{"formula": "trirutile zinc tantalate", "case": "carbon dopant on an oxygen site (site 1 of 2), dopant: C, 8.33%", "xc": "r²SCAN", "remark": "doubtful: two programs disagree under PBEsol", "largest on-site spin moment [Bohr magnetons]": 1.030}
{"formula": "gadolinium cuprate (Gd₂CuO₄)", "sg": "I4/mmm", "xc": "HISS", "largest on-site spin moment [Bohr magnetons]": 6.920}
{"formula": "VCu3O6", "sg": "Cmc21", "case": "(100) surface, 7.9 Å film", "xc": "r²SCAN", "largest on-site spin moment [Bohr magnetons]": 0.679}
{"formula": "NiCs₂Cl₅", "sg": "I4mm", "xc": "optB86b-vdW", "largest on-site spin moment [Bohr magnetons]": 0.650}
{"formula": "Li₃SbNi₂O₆(010) slab", "sg": "C2/m", "case": "thickness t = 13.4 Å", "xc": "mTASK", "largest on-site spin moment [Bohr magnetons]": 1.708}
{"formula": "VCa₂O₃", "sg": "Immm", "xc": "r²SCAN", "largest on-site spin moment [Bohr magnetons]": 2.335}
{"formula": "LiH₃NI", "sg": "P2₁", "case": "neutral vacancy on the hydrogen sublattice (site 3 of 3), 24-atom supercell", "xc": "r2SCAN+D3(BJ)-ATM", "remark": "doubtful: differences from other cells or methods may come from unequal k-meshes, smearings or other settings", "largest on-site spin moment [Bohr magnetons]": 0.314}
{"formula": "AlFeLi₂O₄", "sg": "Pmn2₁", "xc": "WC", "largest on-site spin moment [Bohr magnetons]": 3.560}
{"formula": "ReTl₂Cl₂Br₄(001) slab", "sg": "C2/m", "case": "thickness t = 11.8 Å", "xc": "HLE16", "remark": "not the ground state", "largest on-site spin moment [Bohr magnetons]": 2.539}
{"formula": "CaB₂S₄", "sg": "Cc", "case": "neutral vacancy on the boron sublattice (3-fold site), 42-atom supercell", "xc": "r²SCAN", "remark": "doubtful: the result may have an error that comes from the set-up or the analysis", "largest on-site spin moment [Bohr magnetons]": 0.268}
{"formula": "copper chromium disulfide (CuCrS₂)", "sg": "R3m", "xc": "WC", "largest on-site spin moment [Bohr magnetons]": 2.807, "measured": "ordered moment = 2.37 μB (for Cr, by neutron diffraction)"}
{"formula": "MnMg₃N₃", "sg": "P-3", "xc": "PBEsol+U", "largest on-site spin moment [Bohr magnetons]": 2.093}
{"formula": "RaRhF6", "sg": "R-3m", "case": "(11-20) surface, 11.4 Å film", "xc": "HSE06", "largest on-site spin moment [Bohr magnetons]": 0.689}
{"formula": "MnRb₂Cl₅Br", "sg": "I4mm", "xc": "r²SCAN", "largest on-site spin moment [Bohr magnetons]": 3.106}
{"formula": "Pt₃V₂S₃Se₇", "case": "free-standing 2D crystal", "xc": "PBEsol", "remark": "doubtful: it relaxed to a cell whose proportions differ from the given one's by over 8%", "largest on-site spin moment [Bohr magnetons]": 0.980}
{"formula": "ferrous fluoride (FeF₂)", "case": "(001) slab, about 10 Å thick, with bromine in place of the outermost fluorine", "xc": "HSE12s", "largest on-site spin moment [Bohr magnetons]": 3.663}
{"formula": "Fe₃Mn₅", "sg": "Cmmm", "xc": "HSEsol", "remark": "doubtful: the result may owe much to the strain of another method's geometry", "largest on-site spin moment [Bohr magnetons]": 3.759}
{"formula": "VMnTlCl₆(11-20) slab", "sg": "P312", "case": "thickness t = 12.6 Å", "xc": "HSE06", "largest on-site spin moment [Bohr magnetons]": 4.605}
{"formula": "FeCa₄O₅(110) slab", "sg": "I4/m", "case": "thickness t = 10.4 Å", "xc": "r²SCAN", "remark": "doubtful: the result may have an error that comes from the set-up or the analysis", "largest on-site spin moment [Bohr magnetons]": 3.465}
{"formula": "Ag2FeGeSe4", "sg": "Pm", "xc": "r2SCAN+rVV10", "largest on-site spin moment [Bohr magnetons]": 3.378}
{"formula": "M-terbium tantalate", "xc": "PBEsol", "largest on-site spin moment [Bohr magnetons]": 5.848, "measured": "ordered moment = 7.5 μB (monoclinic fergusonite (M), for Tb, 1.5 K, powder neutron diffraction)"}
{"formula": "Ta₂Mn₂O₇", "sg": "C2/m", "xc": "HSE12s", "remark": "not the ground state", "largest on-site spin moment [Bohr magnetons]": 4.639}
{"formula": "RbMgCrBr6", "case": "(11-20) film, about 10 Å thick", "xc": "r²SCAN", "largest on-site spin moment [Bohr magnetons]": 3.006}
{"formula": "CrMgRbCsH₆", "sg": "P3m1", "xc": "LDA+SOC", "largest on-site spin moment [Bohr magnetons]": 1.942, "maximum on-site orbital magnetic moment (absolute value) [Bohr magnetons]": 0.024}